DFT results

According to r2SCAN, CoZn6Pd (P4/mmm) (at a pressure of 5 GPa) has a density of states N(E) averaged over approximately E_F ± 0.2 eV of 0.461 states/eV per atom.
As measured, unstrained AgCuS (room-temperature orthorhombic (beta), Cmc21) has a band gap of 0.9 eV (optical diffuse reflectance). At the HSE06 level, AgCuS (Cmcm) (-3% biaxial strain in the (001) plane) shows a calculated smallest direct gap of 0.674 eV.
At the r2SCAN level, Lu4Si3GeO14 (R-3m) shows a directionally averaged hole effective mass (harmonic mean) of 1.440 m₀.
In the lab, CO2 (Pa-3) at ambient pressure shows a volume of 14.82 Å³/atom (150 K, diffraction). According to LDA, CO2 phase III (at a pressure of 2 GPa) has a cell volume per atom of 10.8 Å³ per atom.